First-principles data

Compound & Symmetry & Case & Method & Remark & Result & experimental value \\
\hline
CuIr & Cmmm, no. 65 & - & DFT-LDA & - & mean density of states in a window of roughly ±0.2 eV centred on E$_F$ 0.953 states/eV per atom; Fermi velocity averaged over the Fermi surface 4.332 10⁵ m/s & - \\
Pd5BiSn & R3m & - & GGA-PBE & - & volume 18.6 Å3/atom & - \\
Zn$_2$Hg$_2$CdS$_5$ & Imm2, no. 44 & +1.5% biaxial strain in the (010) plane & GGA-PBE & - & volume 24.3 Å3/atom & - \\
In2GaAlO6 & #146 & at 2 GPa & PBE+D3 & - & effective mass of electrons 0.22 m_e & - \\
PbZnSnSe4 & I-4 & - & GGA-PBEsol & - & hole effective mass (harmonic mean over directions) 0.848 m_e & - \\
antiferrodistortive strontium titanate & - & +3% uniaxial strain along [001], other dimensions held & GGA-PBEsol & - & average nearest-neighbor distance 2.106 Å; min. O–1NN distance 1.955 Å; maximum first-shell O–neighbour separation r$_{max}$ 2.013 Å & - \\
InGaPAs & P-4m2 & -3.6% biaxial strain in the (110) plane & GFN1-xTB (tight binding) & - & volume 23.7 Å3/atom & - \\
GeSiN$_2$O & P2$_1$, no. 4 & +0.75% biaxial strain in the (010) plane & GGA-PBEsol & - & theoretical VBM–CBM gap 3.70 eV & - \\
beta-sodium disulfide & P6$_3$/mmc, no. 194 & +1% biaxial strain in the (0001) plane & GGA-PBE & - & effective mass of electrons 0.54 m_e & - \\
BiSc$_2$LaO$_6$ & R3, no. 146 & - & MACE-MPA-0+D3(BJ) (machine-learned potential) & - & minimum optical phonon frequency ω$_{min}$ at the Γ point (imaginary modes negative) 93.28 1/cm & - \\
Mn$_3$W$_2$Si & P6$_3$/mmc, no. 194 & -1.2% uniaxial strain along [0001] & AM05 & - & mean density of states in a window of roughly ±0.4 eV centred on E$_F$ 1.111 states/eV per atom; spin polarization around the Fermi energy 27.88 %; maximum local spin moment 1.131 μ_B & - \\
InGaS2 & R3m & on the lattice of InGaSe2 & HSE06@PBE & - & theoretical VBM–CBM gap 1.07 eV & - \\
GaB$_5$As$_6$ & Pmm2, no. 25 & - & DFT-LDA & - & hole effective mass (harmonic mean over directions) 0.275 m_e & - \\
Hg2SSe & P3m1 & - & GGA-PBE & doubtful & formation energy -0.15 eV/atom & - \\
fluorite-type CuAl$_2$ & - & - & WC & - & mean density of states in a window of roughly ±0.2 eV centred on E$_F$ 0.282 states/eV per atom; Fermi velocity averaged over the Fermi surface 11.42 10⁵ m/s & - \\
InAl$_3$As$_4$ & P$\bar{4}$3m, no. 215 & +1% uniaxial strain along [110] & GGA-PBE & - & minimum optical phonon frequency ω$_{min}$ at the Γ point (imaginary modes negative) 68.76 1/cm & - \\
Ta$_2$P$_3$ & Pnma, no. 62 & - & GGA-PBE & - & mean density of states in a window of roughly ±0.4 eV centred on E$_F$ 0.419 states/eV per atom & - \\
hexagonal InNi$_2$ & - & at 6 GPa & GGA-PBEsol & - & volume 13.0 Å3/atom & InNi2 (P63/mmc) at ambient pressure: volume = 13.56 Å³/atom (diffraction) \\
EuPtGe3 & I4mm & - & GGA-PBEsol & - & net magnetic moment μ 1.34 Bohr magnetons per atom & saturation moment per atom = 1.3 μB (BaNiSn3-type tetragonal, single crystal, in a saturating field, 1.85 K, magnetisation) \\
Pb$_4$Pd & Ccce, no. 68 & +1% uniaxial strain along [010] & GGA-PBEsol & - & volume 27.0 Å3/atom & - \\
V2Ti2CN & Pm & - & GGA-PBE & - & theoretical VBM–CBM gap 0.00 eV & - \\
NbS & P-6m2 & - & DFT-LDA & - & formation energy -1.22 eV/atom & - \\
Al$_2$TiLaO$_6$ & Imm2, no. 44 & - & r²SCAN & - & volumetric mass density 5.489 g/cm³; average nearest-neighbor distance 1.944 Å; lattice constant a 5.354 Å; lattice parameter b 7.359 Å; unit-cell edge length c 5.171 Å; ⟨d$_{NN}$⟩ (Ti site, 5-fold coordination) 2.114 Å & - \\
Pd$_2$YSi$_2$ & I4/mmm, no. 139 & - & GGA-PBEsol & - & volume 16.6 Å3/atom & - \\
Sn$_2$InCuO$_6$ & Amm2, no. 38 & - & SevenNet-0 (machine-learned potential) & - & minimum optical phonon frequency ω$_{min}$ at the Γ point (imaginary modes negative) -86.10 1/cm & - \\
SnIn$_2$La & P4/mmm, no. 123 & - & GGA-PBE & - & formation energy -0.54 eV/atom & - \\
AlBiO$_3$ & R3m, no. 160 & +2.4% biaxial strain in the (0001) plane, other dimensions held & r²SCAN & doubtful & min. Bi–1NN distance 2.239 Å; maximum first-shell Bi–neighbour separation r$_{max}$ 2.239 Å & - \\
Al4P3Sb & Cm & - & GGA-PBEsol & - & minimum optical phonon frequency ω$_{min}$ at the Γ point (imaginary modes negative) 64.45 1/cm & - \\
SnGaTe$_2$ & P4/mmm, no. 123 & - & r²SCAN & - & volume 29.0 Å3/atom & - \\
TiZr$_3$N$_2$ & Pm, no. 6 & - & GGA-PBEsol & - & min. Ti–1NN distance 2.091 Å; maximum first-shell Ti–neighbour separation r$_{max}$ 2.102 Å & - \\
Pd$_2$Co$_5$ & C2/m, no. 12 & -1.5% biaxial strain in the (100) plane & MACE-MPA-0 (machine-learned potential) & - & strain-induced change in total energy 5.899 meV per atom; avg. in-plane stress (+ = tension) -5.232 GPa & - \\
RuCoGeSi & Pm, no. 6 & - & WC & - & net magnetic moment μ 0.14 Bohr magnetons per atom & - \\